Relaxed structures from a DFT study of Ag on Al's site in AlSb (F-43m)

They can include metastable forms and reference structures, such as a clean host or a free molecule. Learned potentials proposed many of the starting structures, and made any amorphous part.

A periodic cell (AgAl26Sb27, charge +2), relaxed in HSE06 with forces of up to 0.13 eV/Å left:
54
Lattice="9.2372 0 -9.2372 0 9.2372 -9.2372 9.2372 9.2372 0" pbc="T T T"
Sb 13.855 13.847 -16.922
Sb 16.848 16.913 -16.861
Sb 10.858 10.703 -16.849
Al 9.284 6.197 -15.375
Al 9.247 12.293 -15.396
Sb 13.855 10.824 -13.855
Sb 10.789 13.852 -13.853
Sb 16.924 13.852 -13.854
Sb 13.857 16.888 -13.854
Sb 10.794 7.704 -13.816
Sb 7.709 10.787 -13.823
Al 6.184 6.173 -12.288
Al 9.241 9.242 -12.298
Al 12.297 12.321 -12.296
Sb 16.825 10.707 -10.89
Sb 10.848 16.912 -10.865
Sb 10.767 4.586 -10.759
Sb 7.715 7.7 -10.761
Sb 13.812 7.693 -10.788
Sb 4.654 10.785 -10.765
Sb 10.766 10.783 -10.764
Sb 13.859 13.849 -10.787
Sb 7.705 13.871 -10.77
Al 15.374 6.185 -9.28
Ag 9.232 0.041 -9.242
Al 6.163 3.056 -9.204
Al 9.238 6.149 -9.236
Al 3.096 6.199 -9.181
Al 6.179 9.241 -9.232
Al 12.295 9.237 -9.241
Al 3.077 12.291 -9.238
Al 9.237 12.334 -9.237
Sb 7.719 4.586 -7.702
Sb 4.663 7.703 -7.678
Sb 10.764 7.695 -7.708
Sb 7.711 10.782 -7.706
Sb 13.817 10.778 -7.702
Sb 10.769 13.871 -7.703
Al 3.074 3.115 -6.16
Al 6.167 6.124 -6.165
Al 12.296 6.166 -6.179
Al 9.233 9.237 -6.175
Al 6.179 12.321 -6.176
Al 6.119 0.094 -6.111
Al 3.138 9.22 -6.101
Sb 7.686 7.693 -4.658
Sb 10.771 10.78 -4.653
Sb 4.618 4.614 -4.617
Al 6.084 9.193 -3.152
Al 3.126 0.094 -3.117
Al 0.02 3.059 -3.075
Al 6.165 3.113 -3.074
Al 3.068 6.126 -3.073
Al 9.2 6.182 -3.103

A periodic cell (AgAl26Sb27, charge +1, net moment 1 μB), relaxed in HSE06:
54
Lattice="9.2372 0 -9.2372 0 9.2372 -9.2372 9.2372 9.2372 0" pbc="T T T"
Al 12.289 12.299 -18.454
Sb 10.798 10.73 -16.902
Sb 13.836 13.849 -16.933
Sb 16.871 16.841 -16.899
Al 12.323 9.252 -15.386
Al 9.264 12.304 -15.414
Al 15.385 12.319 -15.406
Sb 7.714 10.779 -13.854
Sb 13.845 10.787 -13.866
Sb 16.915 13.849 -13.857
Sb 10.782 13.851 -13.87
Sb 13.848 16.922 -13.862
Sb 10.787 7.696 -13.846
Al 6.165 6.174 -12.307
Al 9.24 9.231 -12.316
Al 12.306 12.318 -12.324
Al 18.464 12.31 -12.315
Sb 10.762 4.593 -10.768
Sb 7.701 7.701 -10.772
Sb 13.83 7.69 -10.802
Sb 16.872 10.738 -10.849
Sb 4.617 10.776 -10.761
Sb 10.77 10.78 -10.784
Sb 7.685 13.839 -10.788
Sb 13.857 13.847 -10.794
Sb 10.804 16.838 -10.849
Al 12.303 9.23 -9.257
Al 9.229 6.149 -9.244
Al 3.088 6.16 -9.203
Al 6.155 9.231 -9.234
Al 9.226 12.312 -9.247
Al 15.403 12.305 -9.242
Sb 7.708 4.591 -7.707
Sb 4.625 7.697 -7.686
Sb 10.759 7.702 -7.716
Sb 7.687 10.779 -7.703
Sb 13.835 10.774 -7.721
Sb 10.768 13.838 -7.705
Al 6.158 0.064 -6.167
Al 6.155 6.131 -6.175
Al 12.295 6.173 -6.18
Al 9.216 9.229 -6.173
Al 12.312 12.318 -6.162
Al 0.032 6.157 -6.142
Sb 4.613 4.605 -4.624
Sb 7.67 7.69 -4.645
Sb 10.751 10.775 -4.643
Al 3.065 0.063 -3.082
Al 6.147 3.071 -3.088
Al 3.063 6.131 -3.08
Al 9.192 6.143 -3.12
Al 6.117 9.233 -3.12
Al 6.123 6.148 -0.045
Ag 9.227 9.237 -0.012

A periodic cell (AgAl26Sb27, net moment 2 μB), relaxed in HSE06:
54
Lattice="9.2372 0 -9.2372 0 9.2372 -9.2372 9.2372 9.2372 0" pbc="T T T"
Al 12.305 12.293 -18.441
Sb 10.82 10.751 -16.884
Sb 13.853 13.858 -16.934
Sb 16.877 16.89 -16.89
Al 9.255 6.175 -15.38
Al 12.336 9.256 -15.375
Al 9.273 12.296 -15.402
Al 15.396 12.324 -15.396
Sb 13.855 10.796 -13.856
Sb 10.778 13.859 -13.857
Sb 16.934 13.859 -13.853
Sb 13.857 16.924 -13.855
Sb 10.792 7.707 -13.842
Sb 7.709 10.791 -13.846
Al 12.305 6.141 -12.305
Al 6.17 6.162 -12.304
Al 9.24 9.238 -12.311
Al 12.315 12.325 -12.316
Al 18.463 12.3 -12.306
Sb 10.774 4.593 -10.764
Sb 7.707 7.701 -10.767
Sb 13.839 7.702 -10.785
Sb 4.627 10.788 -10.764
Sb 10.776 10.788 -10.775
Sb 16.872 10.752 -10.844
Sb 7.699 13.867 -10.775
Sb 13.86 13.859 -10.777
Sb 10.818 16.889 -10.838
Al 15.378 6.163 -9.254
Ag 9.237 0.029 -9.239
Al 9.237 6.142 -9.235
Al 3.09 6.175 -9.216
Al 6.163 9.238 -9.232
Al 12.31 9.239 -9.238
Al 9.239 12.328 -9.235
Al 15.408 12.298 -9.244
Sb 7.71 4.593 -7.696
Sb 4.632 7.706 -7.682
Sb 10.772 7.698 -7.702
Sb 7.699 10.788 -7.698
Sb 13.848 10.785 -7.701
Sb 10.777 13.872 -7.696
Al 3.077 3.09 -6.159
Al 6.168 6.142 -6.167
Al 12.309 6.157 -6.165
Al 9.235 9.238 -6.164
Al 6.152 0.04 -6.144
Sb 4.619 4.621 -4.618
Sb 7.689 7.702 -4.633
Sb 10.771 10.785 -4.627
Al 3.092 0.04 -3.086
Al 6.162 3.087 -3.074
Al 9.223 6.16 -3.099
Al 6.126 9.236 -3.111

A periodic cell (AgAl26Sb27, charge -1, net moment 1 μB), relaxed in HSE06:
54
Lattice="9.2372 0 -9.2372 0 9.2372 -9.2372 9.2372 9.2372 0" pbc="T T T"
Al 15.389 15.387 -18.469
Al 12.291 12.311 -18.424
Sb 10.779 10.775 -16.927
Sb 13.848 13.86 -16.936
Sb 16.933 16.854 -16.924
Al 9.236 6.147 -15.382
Al 12.299 9.288 -15.41
Al 9.287 12.313 -15.417
Al 15.38 12.323 -15.382
Sb 10.786 7.705 -13.864
Sb 7.713 10.79 -13.87
Sb 13.853 10.765 -13.857
Sb 10.777 13.86 -13.863
Sb 16.932 13.862 -13.85
Sb 13.854 16.952 -13.856
Al 6.158 6.166 -12.315
Al 12.313 6.167 -12.306
Al 9.242 9.239 -12.325
Al 15.41 9.291 -12.302
Al 6.155 12.305 -12.317
Al 12.329 12.323 -12.331
Al 18.425 12.318 -12.296
Al 9.242 15.384 -12.326
Sb 10.777 4.61 -10.777
Sb 7.701 7.706 -10.773
Sb 13.87 7.709 -10.782
Sb 4.603 10.789 -10.76
Sb 10.783 10.785 -10.781
Sb 16.93 10.779 -10.787
Sb 7.693 13.85 -10.78
Sb 13.86 13.861 -10.778
Sb 10.782 16.854 -10.784
Al 15.418 12.315 -9.287
Al 3.087 6.149 -9.237
Al 9.237 6.147 -9.236
Al 6.149 9.238 -9.231
Al 12.327 9.24 -9.239
Ag 18.472 9.239 -9.239
Al 9.239 12.318 -9.235
Sb 7.697 4.609 -7.696
Sb 4.608 7.706 -7.688
Sb 10.773 7.707 -7.701
Sb 7.691 10.785 -7.691
Sb 13.876 10.788 -7.711
Sb 10.786 13.847 -7.687
Al 6.194 0.006 -6.188
Al 3.087 3.065 -6.151
Al 6.167 6.167 -6.162
Al 12.315 6.163 -6.16
Al 9.234 9.24 -6.148
Sb 4.621 4.624 -4.616
Sb 7.692 7.708 -4.605
Sb 10.762 10.789 -4.601
Al 3.046 0.007 -3.045

A periodic cell (AgAl26Sb27, charge -2), relaxed in HSE06:
54
Lattice="9.2372 0 -9.2372 0 9.2372 -9.2372 9.2372 9.2372 0" pbc="T T T"
Al 12.297 12.294 -18.431
Al 15.416 15.415 -18.419
Sb 13.853 13.848 -16.952
Sb 10.774 10.778 -16.938
Sb 16.929 16.943 -16.926
Al 12.292 9.285 -15.419
Al 9.28 12.292 -15.416
Al 15.379 12.322 -15.379
Al 12.318 15.371 -15.394
Al 18.421 15.414 -15.413
Al 15.401 18.423 -15.401
Sb 10.771 7.701 -13.874
Sb 7.687 10.781 -13.871
Sb 13.856 10.751 -13.857
Sb 10.761 13.846 -13.862
Sb 16.949 13.85 -13.85
Sb 13.854 16.919 -13.855
Al 12.308 6.176 -12.306
Al 9.236 9.242 -12.329
Al 15.421 9.284 -12.292
Al 6.167 12.322 -12.307
Al 12.332 12.321 -12.334
Al 18.43 12.293 -12.297
Al 9.296 15.413 -12.296
Al 15.395 15.376 -12.316
Al 12.31 18.423 -12.308
Sb 10.779 4.603 -10.78
Sb 7.693 7.704 -10.774
Sb 13.876 7.701 -10.77
Sb 4.604 10.781 -10.785
Sb 10.781 10.788 -10.781
Sb 16.936 10.78 -10.774
Sb 7.701 13.882 -10.773
Sb 13.859 13.85 -10.762
Sb 10.784 16.941 -10.782
Al 15.412 12.295 -9.281
Al 12.298 15.413 -9.289
Ag 9.238 0.009 -9.235
Al 9.235 6.142 -9.239
Al 6.144 9.246 -9.233
Al 12.329 9.241 -9.236
Al 9.238 12.332 -9.235
Sb 7.693 4.603 -7.695
Sb 4.6 7.699 -7.702
Sb 10.778 7.695 -7.697
Sb 7.697 10.786 -7.688
Sb 13.87 10.781 -7.688
Sb 10.776 13.88 -7.697
Al 6.168 6.175 -6.164
Al 12.312 12.322 -6.162
Al 9.242 9.239 -6.142
Sb 4.62 4.634 -4.615
Sb 7.706 7.699 -4.597
Sb 10.787 10.781 -4.602

A periodic cell (AgAl26Sb27), relaxed in HSE06:
54
Lattice="9.2372 0 -9.2372 0 9.2372 -9.2372 9.2372 9.2372 0" pbc="T T T"
Sb 10.759 10.748 -16.935
Sb 13.83 13.859 -16.934
Sb 16.937 16.789 -16.934
Al 12.294 9.282 -15.411
Al 15.369 12.323 -15.395
Sb 10.791 7.695 -13.862
Sb 7.723 10.778 -13.875
Sb 13.842 10.768 -13.869
Sb 10.783 13.859 -13.88
Sb 16.904 13.863 -13.854
Sb 13.844 16.96 -13.866
Al 6.152 6.191 -12.317
Al 9.246 9.23 -12.327
Al 15.392 9.285 -12.325
Al 12.318 12.322 -12.338
Al 18.414 12.332 -12.306
Sb 10.762 4.605 -10.781
Sb 7.698 7.713 -10.774
Sb 13.86 7.699 -10.802
Sb 4.591 10.777 -10.752
Sb 10.781 10.779 -10.791
Sb 16.924 10.757 -10.803
Sb 7.678 13.813 -10.795
Sb 13.857 13.861 -10.8
Sb 10.759 16.787 -10.793
Al 12.32 9.23 -9.258
Al 15.415 12.324 -9.294
Al 12.273 3.078 -9.196
Al 3.089 6.131 -9.211
Al 9.229 6.154 -9.245
Al 6.141 9.23 -9.23
Al 9.23 12.3 -9.243
Sb 7.695 4.606 -7.711
Sb 4.604 7.697 -7.684
Sb 10.759 7.716 -7.715
Sb 7.678 10.78 -7.696
Sb 13.869 10.777 -7.737
Sb 10.783 13.811 -7.689
Al 6.209 0.036 -6.218
Al 9.277 3.084 -6.191
Al 6.153 6.147 -6.17
Al 12.3 6.185 -6.176
Al 9.215 9.232 -6.158
Al 12.327 12.283 -6.15
Al 0.028 6.123 -6.132
Sb 4.613 4.605 -4.622
Sb 7.668 7.698 -4.624
Sb 10.736 10.782 -4.611
Al 6.138 3.044 -3.096
Al 3.072 6.148 -3.077
Al 9.194 6.12 -3.121
Al 3.012 0.037 -3.033
Al 6.132 6.129 -0.037
Ag 9.221 9.216 -0.018

A periodic cell (AgAl26Sb27, charge +2), relaxed in DD-RSH-CAM with forces of up to 0.12 eV/Å left:
54
Lattice="9.2372 0 -9.2372 0 9.2372 -9.2372 9.2372 9.2372 0" pbc="T T T"
Sb 13.854 13.847 -16.922
Sb 16.84 16.905 -16.853
Sb 10.859 10.709 -16.848
Al 9.282 6.196 -15.375
Al 9.249 12.293 -15.396
Sb 13.855 10.825 -13.855
Sb 10.789 13.851 -13.854
Sb 16.924 13.852 -13.854
Sb 13.857 16.886 -13.854
Sb 10.795 7.704 -13.817
Sb 7.709 10.788 -13.824
Al 6.184 6.172 -12.288
Al 9.241 9.242 -12.3
Al 12.296 12.322 -12.296
Sb 16.821 10.718 -10.894
Sb 10.857 16.905 -10.872
Sb 10.768 4.586 -10.758
Sb 7.715 7.7 -10.76
Sb 13.812 7.692 -10.789
Sb 4.654 10.786 -10.766
Sb 10.765 10.782 -10.764
Sb 13.86 13.848 -10.786
Sb 7.705 13.872 -10.77
Al 15.374 6.185 -9.278
Ag 9.23 0.033 -9.244
Al 6.163 3.058 -9.204
Al 9.238 6.149 -9.236
Al 3.097 6.198 -9.182
Al 6.177 9.241 -9.232
Al 12.296 9.237 -9.241
Al 3.077 12.292 -9.237
Al 9.237 12.335 -9.237
Sb 7.719 4.587 -7.702
Sb 4.662 7.702 -7.677
Sb 10.764 7.695 -7.708
Sb 7.711 10.781 -7.707
Sb 13.817 10.779 -7.701
Sb 10.769 13.872 -7.703
Al 3.073 3.115 -6.16
Al 6.167 6.124 -6.165
Al 12.296 6.166 -6.179
Al 9.233 9.238 -6.174
Al 6.18 12.322 -6.176
Al 6.118 0.092 -6.11
Al 3.136 9.223 -6.103
Sb 7.686 7.692 -4.657
Sb 10.772 10.781 -4.653
Sb 4.618 4.614 -4.617
Al 3.127 0.092 -3.118
Al 0.019 3.06 -3.075
Al 6.166 3.114 -3.074
Al 3.068 6.125 -3.073
Al 9.202 6.182 -3.102
Al 6.085 9.195 -3.15

A periodic cell (AgAl26Sb27, charge +1, net moment 1 μB), relaxed in DD-RSH-CAM:
54
Lattice="9.2372 0 -9.2372 0 9.2372 -9.2372 9.2372 9.2372 0" pbc="T T T"
Al 12.29 12.3 -18.452
Sb 10.798 10.733 -16.903
Sb 13.835 13.849 -16.933
Sb 16.862 16.835 -16.888
Al 12.322 9.254 -15.387
Al 9.266 12.304 -15.414
Al 15.385 12.32 -15.406
Sb 7.714 10.78 -13.854
Sb 13.845 10.787 -13.866
Sb 16.914 13.849 -13.856
Sb 10.782 13.851 -13.871
Sb 13.848 16.921 -13.862
Sb 10.788 7.696 -13.846
Al 6.165 6.175 -12.307
Al 9.24 9.232 -12.318
Al 12.306 12.319 -12.323
Al 18.462 12.311 -12.315
Sb 16.869 10.745 -10.851
Sb 10.816 16.832 -10.857
Sb 10.763 4.592 -10.768
Sb 7.701 7.702 -10.772
Sb 13.83 7.689 -10.802
Sb 4.616 10.777 -10.761
Sb 10.77 10.779 -10.784
Sb 7.685 13.84 -10.788
Sb 13.858 13.847 -10.794
Al 12.303 9.231 -9.256
Al 9.228 6.148 -9.244
Al 3.089 6.159 -9.204
Al 6.154 9.231 -9.234
Al 9.226 12.313 -9.246
Al 15.403 12.306 -9.243
Sb 7.708 4.591 -7.707
Sb 4.625 7.696 -7.685
Sb 10.758 7.702 -7.716
Sb 7.687 10.779 -7.704
Sb 13.835 10.775 -7.721
Sb 10.768 13.838 -7.704
Al 6.156 0.063 -6.165
Al 6.155 6.131 -6.175
Al 12.295 6.174 -6.18
Al 9.216 9.23 -6.172
Al 12.312 12.318 -6.162
Al 0.03 6.157 -6.142
Sb 4.613 4.605 -4.624
Sb 7.67 7.69 -4.645
Sb 10.751 10.776 -4.642
Al 3.067 0.062 -3.084
Al 6.148 3.071 -3.088
Al 3.063 6.131 -3.08
Al 9.194 6.144 -3.12
Al 6.118 9.236 -3.119
Al 6.124 6.148 -0.043
Ag 9.224 9.226 -0.015

A periodic cell (AgAl26Sb27), relaxed in DD-RSH-CAM:
54
Lattice="9.2372 0 -9.2372 0 9.2372 -9.2372 9.2372 9.2372 0" pbc="T T T"
Al 12.306 12.294 -18.441
Sb 10.821 10.755 -16.884
Sb 13.853 13.858 -16.934
Sb 16.87 16.884 -16.882
Al 9.254 6.174 -15.379
Al 12.335 9.257 -15.376
Al 9.274 12.296 -15.402
Al 15.396 12.325 -15.396
Sb 13.855 10.797 -13.856
Sb 10.779 13.859 -13.857
Sb 16.934 13.859 -13.852
Sb 13.857 16.922 -13.855
Sb 10.792 7.707 -13.842
Sb 7.708 10.791 -13.847
Al 12.305 6.141 -12.306
Al 6.171 6.163 -12.304
Al 9.241 9.238 -12.312
Al 12.315 12.325 -12.315
Al 18.463 12.302 -12.307
Sb 10.775 4.593 -10.764
Sb 7.707 7.702 -10.766
Sb 13.839 7.702 -10.785
Sb 4.627 10.789 -10.764
Sb 10.775 10.787 -10.775
Sb 16.869 10.76 -10.847
Sb 7.699 13.868 -10.775
Sb 13.861 13.859 -10.777
Sb 10.826 16.883 -10.845
Al 15.378 6.163 -9.253
Ag 9.235 0.022 -9.241
Al 9.238 6.141 -9.235
Al 3.092 6.174 -9.217
Al 6.162 9.238 -9.232
Al 12.31 9.239 -9.239
Al 9.239 12.329 -9.235
Al 15.407 12.3 -9.244
Sb 7.71 4.593 -7.696
Sb 4.632 7.706 -7.681
Sb 10.771 7.698 -7.703
Sb 7.7 10.788 -7.698
Sb 13.848 10.785 -7.701
Sb 10.777 13.872 -7.696
Al 3.077 3.09 -6.159
Al 6.168 6.142 -6.167
Al 12.309 6.157 -6.166
Al 9.235 9.238 -6.163
Al 6.15 0.04 -6.142
Sb 4.619 4.621 -4.617
Sb 7.689 7.702 -4.633
Sb 10.772 10.786 -4.627
Al 3.094 0.039 -3.088
Al 6.162 3.087 -3.073
Al 9.224 6.16 -3.099
Al 6.127 9.237 -3.11

A periodic cell (AgAl26Sb27, charge -1, net moment 1 μB), relaxed in DD-RSH-CAM:
54
Lattice="9.2372 0 -9.2372 0 9.2372 -9.2372 9.2372 9.2372 0" pbc="T T T"
Al 15.387 15.386 -18.468
Al 12.291 12.312 -18.423
Sb 10.78 10.777 -16.926
Sb 13.848 13.86 -16.935
Sb 16.923 16.85 -16.915
Al 9.236 6.146 -15.381
Al 12.299 9.29 -15.41
Al 9.288 12.314 -15.417
Al 15.38 12.323 -15.382
Sb 10.786 7.706 -13.865
Sb 7.713 10.791 -13.869
Sb 13.853 10.764 -13.857
Sb 10.777 13.86 -13.863
Sb 13.854 16.952 -13.856
Sb 16.931 13.862 -13.85
Al 6.158 6.167 -12.315
Al 12.313 6.167 -12.306
Al 9.242 9.239 -12.325
Al 15.41 9.292 -12.303
Al 6.155 12.305 -12.317
Al 12.329 12.323 -12.331
Al 18.424 12.319 -12.297
Al 9.242 15.384 -12.327
Sb 10.777 4.609 -10.777
Sb 7.702 7.707 -10.772
Sb 13.871 7.709 -10.783
Sb 4.603 10.79 -10.76
Sb 10.783 10.785 -10.781
Sb 16.929 10.781 -10.788
Sb 7.693 13.85 -10.781
Sb 13.861 13.862 -10.779
Sb 10.792 16.85 -10.793
Al 15.417 12.316 -9.288
Al 3.089 6.148 -9.237
Al 9.237 6.146 -9.236
Al 6.148 9.238 -9.231
Al 12.327 9.239 -9.24
Al 9.239 12.318 -9.235
Ag 9.235 18.468 -9.239
Sb 7.696 4.608 -7.696
Sb 4.607 7.706 -7.687
Sb 10.772 7.707 -7.702
Sb 7.692 10.786 -7.691
Sb 13.876 10.789 -7.712
Sb 10.786 13.847 -7.687
Al 6.191 0.008 -6.185
Al 3.087 3.065 -6.15
Al 6.167 6.167 -6.162
Al 12.315 6.164 -6.16
Al 9.233 9.239 -6.148
Sb 4.621 4.625 -4.616
Sb 7.691 7.708 -4.604
Sb 10.762 10.79 -4.601
Al 3.049 0.009 -3.048

A periodic cell (AgAl26Sb27, charge -2), relaxed in DD-RSH-CAM:
54
Lattice="9.2372 0 -9.2372 0 9.2372 -9.2372 9.2372 9.2372 0" pbc="T T T"
Al 12.298 12.297 -18.427
Al 15.411 15.412 -18.414
Sb 10.783 10.788 -16.929
Sb 13.851 13.847 -16.946
Sb 16.921 16.932 -16.918
Al 12.293 9.289 -15.416
Al 9.284 12.294 -15.414
Al 15.384 12.317 -15.382
Al 12.318 15.374 -15.394
Al 18.416 15.411 -15.408
Al 15.402 18.42 -15.401
Sb 10.773 7.699 -13.878
Sb 7.687 10.783 -13.874
Sb 13.855 10.756 -13.856
Sb 10.765 13.846 -13.862
Sb 13.854 16.927 -13.857
Sb 16.945 13.851 -13.849
Al 12.309 6.176 -12.307
Al 9.235 9.24 -12.334
Al 15.418 9.29 -12.294
Al 6.169 12.322 -12.305
Al 12.327 12.316 -12.33
Al 18.427 12.296 -12.3
Al 9.299 15.41 -12.3
Al 15.393 15.379 -12.317
Al 12.311 18.419 -12.307
Sb 10.78 4.603 -10.782
Sb 7.699 7.699 -10.776
Sb 13.881 7.701 -10.772
Sb 4.601 10.784 -10.784
Sb 10.776 10.778 -10.775
Sb 16.928 10.79 -10.783
Sb 13.86 13.849 -10.767
Sb 7.7 13.889 -10.773
Sb 10.792 16.931 -10.79
Al 15.41 12.296 -9.284
Al 12.304 15.411 -9.294
Ag 9.238 0.009 -9.236
Al 9.236 6.138 -9.236
Al 6.141 9.238 -9.238
Al 12.334 9.239 -9.234
Al 9.239 12.337 -9.235
Sb 7.691 4.601 -7.693
Sb 4.596 7.7 -7.699
Sb 10.777 7.699 -7.698
Sb 7.7 10.779 -7.697
Sb 13.873 10.783 -7.687
Sb 10.778 13.889 -7.696
Al 6.168 6.176 -6.163
Al 12.309 12.321 -6.164
Al 9.24 9.238 -6.138
Sb 4.62 4.632 -4.617
Sb 7.703 7.7 -4.591
Sb 10.787 10.781 -4.598

A periodic cell (AgAl26Sb27), relaxed in DD-RSH-CAM:
54
Lattice="9.2372 0 -9.2372 0 9.2372 -9.2372 9.2372 9.2372 0" pbc="T T T"
Sb 10.759 10.749 -16.937
Sb 13.83 13.859 -16.933
Sb 16.925 16.785 -16.922
Al 12.293 9.285 -15.412
Al 9.28 12.322 -15.428
Al 15.369 12.324 -15.395
Sb 10.792 7.695 -13.863
Sb 7.724 10.779 -13.876
Sb 13.841 10.767 -13.87
Sb 10.783 13.859 -13.88
Sb 16.903 13.864 -13.854
Sb 13.843 16.961 -13.866
Al 6.151 6.193 -12.318
Al 9.246 9.23 -12.328
Al 15.393 9.288 -12.324
Al 12.319 12.323 -12.338
Al 18.411 12.332 -12.306
Sb 10.762 4.604 -10.781
Sb 7.698 7.714 -10.774
Sb 13.86 7.7 -10.803
Sb 4.591 10.778 -10.752
Sb 10.781 10.779 -10.791
Sb 16.923 10.758 -10.802
Sb 7.677 13.813 -10.796
Sb 13.857 13.861 -10.801
Sb 10.772 16.783 -10.805
Al 12.321 9.231 -9.258
Al 15.414 12.325 -9.296
Al 12.274 3.079 -9.194
Al 3.09 6.131 -9.212
Al 9.229 6.153 -9.245
Al 6.14 9.23 -9.23
Al 9.23 12.301 -9.243
Sb 7.694 4.604 -7.71
Sb 4.603 7.697 -7.684
Sb 10.758 7.716 -7.716
Sb 7.678 10.779 -7.696
Sb 13.87 10.778 -7.737
Sb 10.785 13.81 -7.688
Al 6.206 0.036 -6.214
Al 6.153 6.147 -6.17
Al 12.301 6.187 -6.175
Al 9.214 9.233 -6.157
Al 0.027 6.124 -6.132
Al 12.328 12.282 -6.15
Sb 4.613 4.605 -4.622
Sb 7.667 7.698 -4.623
Sb 10.736 10.783 -4.61
Al 6.138 3.043 -3.096
Al 3.072 6.148 -3.076
Al 9.195 6.121 -3.121
Al 3.015 0.037 -3.036
Al 6.131 6.13 -0.036
Ag 9.221 9.204 -0.018
